Simulation summary

Formula; Symmetry; Method; Average volume per atom [Å3/atom]; experiment
hexagonal AuZn₁₅ intermetallic; P6̄m2; DFT-r2SCAN; 14; -
C17H10N4O5; C2/c; r2SCAN+rVV10; 9; -
orthorhombic Sr₂PtGa₃ intermetallic; Pmm2; DFT-r2SCAN; 25; -
cubic Sr₃Ni₄Cu₄ intermetallic; I4̄3m; DFT-r2SCAN; 18; -
Y2Pd4Zn3; Cmce; DFT-r2SCAN; 18; -
rhombohedral Cu₃Mn₃S₈ (copper manganese sulfide); R3̄m; DFT-r2SCAN; 17; -
orthorhombic La₅SbS₄; Immm; r2SCAN+rVV10; 27; -
full-Heusler Ru₂CrAl; -; DFT-r2SCAN; 13; -
monoclinic SrLaMnTiO₆; P2/c; r2SCAN+U; 12; -
orthorhombic Ba₄YMo₃O₁₂ (barium yttrium molybdenum oxide); Immm; r2SCAN+U; 14; -
rhombohedral Cd₃IO₆; R3̄; DFT-r2SCAN; 14; -
rhombohedral Cr₂Ru₂N (chromium ruthenium nitride); R3̄m; DFT-r2SCAN; 11; -
tetragonal Y₂AlSn₂ intermetallic; P4/mbm; DFT-r2SCAN; 25; -
monoclinic CaAg₂In₂ intermetallic; C2/m; DFT-r2SCAN; 24; -
tetragonal Ca₃La intermetallic; P4/nmm; DFT-r2SCAN; 42; -
Ti2Mn; I4/mmm; DFT-r2SCAN; 15; -
monoclinic MnPd₆Cu₂ intermetallic; C2/m; DFT-r2SCAN; 14; -
rhombohedral ScTa₄C₅ (scandium tantalum carbide); R3̄m; DFT-r2SCAN; 11; -
triclinic C₁₂H₁₈Cl₂N₂O₂; P1̄; r2SCAN+rVV10; 9; volume 9.98 Å³/atom (298 K, diffraction)
orthorhombic Y₂PdZn₅ intermetallic; Cmcm; DFT-r2SCAN; 18; -
TiW; P21/m; DFT-r2SCAN; 16; -
orthorhombic Y₂Se (yttrium selenide); Cmcm; r2SCAN+rVV10; 28; -
K3Cu2NiF9; C2; r2SCAN+U; 13; -
monoclinic BaSr₆Ca intermetallic; C2/m; DFT-r2SCAN; 56; -
rhombohedral TlAsS₂O₈; R3̄; DFT-r2SCAN; 14; -
orthorhombic ScGe (scandium germanide); Cmcm; DFT-r2SCAN; 19; -
triclinic AgIrO₄ (silver iridium oxide); P1̄; DFT-r2SCAN; 12; -
triclinic Mo₂(PO₄)₃; P1̄; r2SCAN+U; 14; -
Ti3Nb2In; P4/mmm; DFT-r2SCAN; 18; -
monoclinic Sr₃MgI₆Br₂; C2/m; r2SCAN+rVV10; 41; -
tetragonal MgRhAs (magnesium rhodium arsenide); P4/nmm; DFT-r2SCAN; 17; -
tetragonal MnRh₅Zn₄ intermetallic; P4/mmm; DFT-r2SCAN; 13; -